At the r²SCAN+rVV10 level, EuGeN2 (P3m1, trigonal) (fixed EuSnN2 cell) (remark: doubtful) shows a density of states N(E) averaged over approximately E_F ± 0.2 eV of 0.738 states/eV per atom and a degree of spin polarisation around E_F of 84.14 %. At the PBE level, CaHfPd4P4 (C2/m, monoclinic) ([010] axis strained uniaxially by -2%) (remark: doubtful: the cell's symmetry or starting geometry may have kept it from a lower structure) shows a mean transverse normal strain of -0.729 %. At the LDA level, WReS4 (P21/m, monoclinic) (at 6 GPa) shows a density of states N(E) averaged over approximately E_F ± 0.4 eV of 0.284 states/eV per atom. According to SevenNet-0 (machine-learned potential), Mn2FeNi9 (P4/mmm, tetragonal) has a lowest zone-center optical phonon frequency (negative if imaginary) of 87.69 cm^-1. When InAs0.50Sb0.50 (alloy, zinc blende, F-43m) is measured, the band gap is 0.11 eV (film, 5 K, magneto-infrared transmission). At the r²SCAN+D4 level, In2AsSb (P3m1, trigonal) shows a calculated VBM–CBM gap of 0.00 eV. At the PBEsol level, Mg2CrMoO8 (Amm2) (-1.5% uniaxial strain along [100]) shows an energy difference ΔE with respect to the unstrained lattice of 0.837 meV/atom and a uniaxial stress σ (positive in tension) of -1.204 GPa. Experiment gives PbFCl (P4/nmm) at ambient pressure a volume of 20.31 Å³/atom (diffraction). At the PBEsol level, matlockite (PbFCl) (P4/nmm, tetragonal) (at 4 GPa) shows a volume per atom of 18.7 Å3/atom. At the SevenNet-0 (machine-learned potential) level, ErTaC2 (R-3m, rhombohedral) (remark: without LO-TO splitting) shows a highest phonon wavenumber at q = 0 (without LO–TO splitting) of 663 cm^-1. According to PBEsol, In2GaN3 (Imm2, orthorhombic) has a formation enthalpy of -0.16 eV/atom. According to MACE-MPA-0 (machine-learned potential), Pb2ZrHfO6 (Pmm2, orthorhombic) has a volume per atom of 14.9 Å3/atom. At the MACE-MPA-0 (machine-learned potential) level, Pb5S2Se3 (C2/m, monoclinic) (remark: without LO-TO splitting) shows a highest phonon wavenumber at q = 0 (without LO–TO splitting) of 190 cm^-1. Experimentally, Ba0.5Sr0.5TiO3 (alloy, Pm-3m) has an optical gap of 3.05 eV (film, spin-coated at 5500 rpm on Si, annealed at 850 C, Tauc plot from reflectance). At the PBE+U level, BaSrTi2O6 (R3m, rhombohedral) (under biaxial strain of -2% in the (0001) plane) shows a calculated VBM–CBM gap of 2.38 eV. According to PBE, a nanosheet of WTe2 (uniaxially strained by +3% along a shortest lattice vector) has a CBM depth below vacuum of 3.79 eV. According to PET-OMAD-S (machine-learned potential), SrZrGe2Si2 (Imm2, orthorhombic) (remark: without LO-TO splitting) has a highest phonon wavenumber at q = 0 (without LO–TO splitting) of 420 cm^-1. According to PBE, Ga2InN3 (P-3m1, trigonal) has a D_calc of 7.554 g/cm^3, an average nearest-neighbour interatomic distance of 2.199 angstrom, a length of lattice vector a of 3.127 angstrom, a lattice constant c of 15.38 angstrom and an average distance from the Ga site to its 6 nearest neighbors of 2.175 angstrom. At the PBEsol level, NaTlO (P63mc, hexagonal) (under biaxial strain of +1% in the (0001) plane) shows an effective mass of electrons of 0.26 m_e.